Computed values

We ran DFT (r2SCAN) on Al6As5Sb (P-4m2, #115) (under 3 GPa) and found that its lattice constant a is 4.025 Å, its lattice constant c is 17.04 Å, its density is 3.960 g/cm³, its mean distance to the nearest neighbour is 2.452 Å, its shortest distance from As to its first shell of neighbours is 2.439 Å and its longest distance from As to its first shell of neighbours is 2.442 Å.
We ran DFT (r2SCAN) on CsRbS (R-3m) and found that its lattice constant a is 5.624 Å, its lattice constant c is 27.82 Å, its density is 3.275 g/cm³ and its mean distance to the nearest neighbour is 3.378 Å.
We ran r2SCAN+D3(BJ) on SiP (R-3m) (at 1.5 GPa) and found that its lattice constant a is 3.498 Å, its lattice constant c is 22.01 Å, its density is 2.523 g/cm³, its mean distance to the nearest neighbour is 2.246 Å, its shortest distance from P to its first shell of neighbours is 2.246 Å and its longest distance from P to its first shell of neighbours is 2.246 Å. Experiment gives SiP (Cmc21) at ambient pressure a density of 2.4 g/cm³ (powder).
When MgZnO2 (P-4m2) (at 5 GPa) is calculated with DFT (r2SCAN), the lattice constant a is 3.206 Å, the lattice constant c is 4.445 Å, the density is 4.422 g/cm³, the mean distance to the nearest neighbour is 1.945 Å, the shortest distance from O to its first shell of neighbours is 1.939 Å and the longest distance from O to its first shell of neighbours is 1.962 Å.
When BeCN2 (I-42d, #122) (under 3 GPa) is calculated with DFT (r2SCAN), the lattice constant a is 7.591 Å, the lattice constant c is 5.072 Å, the density is 2.229 g/cm³, the mean distance to the nearest neighbour is 1.341 Å, the shortest distance from C to its first shell of neighbours is 1.220 Å and the longest distance from C to its first shell of neighbours is 1.220 Å.
We ran DFT (r2SCAN) on CaCuIn2 (Cmcm) (at 0.5 GPa) and found that its lattice constant a is 4.408 Å, its lattice constant b is 10.74 Å, its lattice constant c is 7.410 Å, its density is 6.307 g/cm³, its mean distance to the nearest neighbour is 2.778 Å and its shortest distance from In to its first shell of neighbours is 2.693 Å. In experiments on CaCuIn2 (Cmcm), a = 4.442, b = 10.68, c = 7.449 Å (diffraction, on the paper's own axes).
We ran DFT (r2SCAN) on ordered Ga0.5Al0.5N (R3m, #160) (+2% biaxial strain parallel to (0001)) and found that its lattice constant a is 3.200 Å, its lattice constant c is 15.26 Å, its density is 4.592 g/cm³, its mean distance to the nearest neighbour is 1.917 Å, its shortest distance from N to its first shell of neighbours is 1.886 Å and its longest distance from N to its first shell of neighbours is 1.965 Å.
We ran DFT (r2SCAN) on ZrV2Mo3 (P2/m, #10) and found that its lattice constant a is 4.589 Å, its lattice constant b is 3.139 Å, its lattice constant c is 6.932 Å, its density is 8.476 g/cm³, its mean distance to the nearest neighbour is 2.604 Å and its mean distance from Zr to its 8 nearest neighbours is 2.794 Å.
We ran DFT (r2SCAN) on Bi4O7 (P-1, #2) (+3% biaxial strain parallel to (100)) and found that its lattice constant a is 6.686 Å, its lattice constant b is 7.218 Å, its lattice constant c is 8.052 Å, its density is 8.780 g/cm³, its mean distance to the nearest neighbour is 2.126 Å and its shortest distance from Bi to its first shell of neighbours is 2.057 Å. In experiments on Bi4O7 (P-1), a = 6.725, b = 6.995, c = 7.796 Å (295 K, synchrotron and neutron powder diffraction, on the paper's own axes).
We ran hybrid DFT (HSE06) on antiferrodistortive STO and found that its lattice constant a is 5.504 Å, its lattice constant c is 7.795 Å, its density is 5.160 g/cm³, its mean distance to the nearest neighbour is 2.097 Å, its shortest distance from Ti to its first shell of neighbours is 1.948 Å and its longest distance from Ti to its first shell of neighbours is 1.949 Å. In the lab, SrTiO3 (I4/mcm) shows a = 5.51, c = 7.798 Å (tetragonal, below 105 K). In the lab, SrTiO3 (cubic perovskite, Pm-3m) shows a density of 5.116 g/cm³ (X-ray density).
We ran hybrid DFT (HSE06) on Ga3AlPAs3 (P3m1, #156) (-2% biaxial strain parallel to (0001)) and found that its lattice constant a is 3.889 Å, its lattice constant c is 13.18 Å, its density is 4.731 g/cm³, its mean distance to the nearest neighbour is 2.398 Å, its shortest distance from Al to its first shell of neighbours is 2.410 Å and its longest distance from Al to its first shell of neighbours is 2.461 Å.
We ran hybrid DFT (HSE06) on GaNbO4 (gallium niobate) (C2/m, #12) (+3% biaxial strain parallel to (010)) and found that its lattice constant a is 12.86 Å, its lattice constant b is 3.693 Å, its lattice constant c is 6.803 Å, its density is 4.895 g/cm³, its mean distance to the nearest neighbour is 1.879 Å and its shortest distance from Ga to its first shell of neighbours is 1.929 Å. Experimentally, GaNbO4 (C2/m) has a = 12.66, b = 3.792, c = 6.615 Å (diffraction, on the paper's own axes).
When Al5N2PAs2 (R3m, #160) is calculated with DFT (r2SCAN), the lattice constant a is 3.618 Å, the lattice constant c is 44.97 Å, the density is 3.360 g/cm³ and the mean distance to the nearest neighbour is 2.124 Å.
We ran DFT (r2SCAN) on Y2Ni2Te (P-6m2, #187) (+2% biaxial strain parallel to (0001)) and found that its lattice constant a is 4.105 Å, its lattice constant c is 7.776 Å, its density is 6.187 g/cm³, its mean distance to the nearest neighbour is 2.765 Å, its shortest distance from Te to its first shell of neighbours is 3.188 Å and its longest distance from Te to its first shell of neighbours is 3.188 Å.
We ran r2SCAN+rVV10 on TiTe2 (P63/mmc) and found that its lattice constant a is 3.763 Å, its lattice constant c is 13.38 Å, its density is 6.135 g/cm³ and its mean distance to the nearest neighbour is 2.787 Å. Experiment gives TiTe2 (P-3m1) a density of 6.24 g/cm³.
When BaHgAsH (P4/nmm, #129) is calculated with DFT-PBEsol, the lattice constant a is 4.529 Å, the lattice constant c is 8.428 Å, the density is 7.949 g/cm³ and the mean distance to the nearest neighbour is 2.714 Å.
We ran DFT (r2SCAN) on Rb2PdF5 (P4/mmm, #123) and found that its lattice constant a is 6.047 Å, its lattice constant c is 4.221 Å, its density is 4.006 g/cm³, its mean distance to the nearest neighbour is 2.241 Å, its shortest distance from Rb to its first shell of neighbours is 3.009 Å and its longest distance from Rb to its first shell of neighbours is 3.023 Å.
We ran DFT (r2SCAN) on Mg2La2Pd (I4/mmm, #139) (+3% biaxial strain parallel to (001)) and found that its lattice constant a is 3.763 Å, its lattice constant c is 19.84 Å, its density is 5.117 g/cm³, its mean distance to the nearest neighbour is 3.140 Å, its shortest distance from Pd to its first shell of neighbours is 3.153 Å and its longest distance from Pd to its first shell of neighbours is 3.153 Å.
When Nb6InSn (Pm-3, #200) is calculated with DFT (r2SCAN), the lattice constant a is 5.306 Å, the density is 8.791 g/cm³, the mean distance to the nearest neighbour is 2.705 Å, the shortest distance from Sn to its first shell of neighbours is 2.958 Å and the longest distance from Sn to its first shell of neighbours is 2.958 Å.
We ran DFT (r2SCAN) on Pb5STe4 (C2/m) and found that its lattice constant a is 15.05 Å, its lattice constant b is 4.543 Å, its lattice constant c is 11.11 Å, its density is 7.925 g/cm³, its mean distance to the nearest neighbour is 3.141 Å and its β of the conventional cell is 119.4 °.
We ran DFT (r2SCAN) on AuGaTe2 (I-42d, #122) and found that its lattice constant a is 6.260 Å, its lattice constant c is 12.28 Å, its density is 7.206 g/cm³ and its mean distance to the nearest neighbour is 2.675 Å.
When Pb2Sn2S3Se (Cm) is calculated with DFT (r2SCAN), the lattice constant a is 13.94 Å, the lattice constant b is 4.192 Å, the lattice constant c is 7.466 Å, the density is 6.413 g/cm³, the mean distance to the nearest neighbour is 2.800 Å and the β of the conventional cell is 101.0 °.
When TiSn3Se8 (P2/m, #10) is calculated with r2SCAN+D3(BJ), the lattice constant a is 6.586 Å, the lattice constant b is 3.761 Å, the lattice constant c is 12.25 Å, the density is 5.670 g/cm³, the mean distance to the nearest neighbour is 2.654 Å and the β of the conventional cell is 90.55 °.
When K2HfCl2I4 (C2/m, #12) (uniaxial strain ∥ [001]: +1.2%) is calculated with DFT (r2SCAN), the lattice constant a is 12.98 Å, the lattice constant b is 8.189 Å, the lattice constant c is 8.228 Å, the density is 4.065 g/cm³, the mean distance to the nearest neighbour is 2.811 Å and the shortest distance from Cl to its first shell of neighbours is 2.424 Å.
When alpha-O (C2/m) (at 6 GPa) is calculated with HSE06+D3, the lattice constant a is 5.178 Å, the lattice constant b is 2.974 Å, the lattice constant c is 3.880 Å, the density is 2.108 g/cm³, the shortest distance from O to its first shell of neighbours is 1.206 Å and the longest distance from O to its first shell of neighbours is 1.206 Å. When O2 (α, C2/m) at ambient pressure is measured, the density is 1538 kg/m³.
When quaternary Heusler MnCoNiSn is calculated with DFT (r2SCAN), the lattice constant a is 6.038 Å, the density is 8.791 g/cm³, the mean distance to the nearest neighbour is 2.614 Å, the shortest distance from Mn to its first shell of neighbours is 2.614 Å and the longest distance from Mn to its first shell of neighbours is 2.614 Å.
When ordered Mg0.5Hg0.5S (P-4m2, #115) is calculated with DFT (r2SCAN), the lattice constant a is 4.122 Å, the lattice constant c is 5.710 Å, the density is 4.947 g/cm³, the mean distance to the nearest neighbour is 2.479 Å and the shortest distance from Hg to another atom is 2.568 Å.
We ran r2SCAN+D3(BJ) on LaBr2 (lanthanum dibromide) (R3m, #160) (-1.2% biaxial strain parallel to (0001)) and found that its lattice constant a is 4.060 Å, its lattice constant c is 20.95 Å, its density is 4.975 g/cm³, its mean distance to the nearest neighbour is 3.037 Å, its shortest distance from Br to its first shell of neighbours is 3.037 Å and its longest distance from Br to its first shell of neighbours is 3.037 Å.
When Li2TiF6 (lithium hexafluorotitanate) (P-31m, #162) is calculated with DFT (r2SCAN), the lattice constant a is 4.856 Å, the lattice constant c is 4.429 Å, the density is 3.227 g/cm³, the mean distance to the nearest neighbour is 1.908 Å and the mean distance from Li to its 6 nearest neighbours is 2.009 Å. Experimentally, Li2TiF6 (P-31m) has a = 4.88, c = 4.55 Å (Li2ZrF6 type, high-pressure phase).
When Sn2GeSi (C2) is calculated with DFT-PBEsol, the lattice constant a is 8.564 Å, the lattice constant b is 8.567 Å, the lattice constant c is 7.315 Å, the density is 5.119 g/cm³, the mean distance to the nearest neighbour is 2.498 Å and the β of the conventional cell is 125.2 °.
When CaIn2TiO6 (R3, #146) (under 6 GPa) is calculated with DFT (r2SCAN), the lattice constant a is 5.401 Å, the lattice constant c is 14.28 Å, the density is 5.711 g/cm³, the mean distance to the nearest neighbour is 2.021 Å, the shortest distance from O to its first shell of neighbours is 1.925 Å and the longest distance from O to its first shell of neighbours is 2.207 Å.
When SrMg2Ag3 (P6/mmm) is calculated with DFT (r2SCAN), the lattice constant a is 5.944 Å, the lattice constant c is 4.466 Å, the density is 5.588 g/cm³ and the mean distance to the nearest neighbour is 2.919 Å.